First-principles data

DFT (r2SCAN) gives melilite-type Ca2ZnGe2O7 a cell volume per atom of 13.6 A^3/atom. Experimentally, it has a volume of 13.66 Å³/atom (diffraction).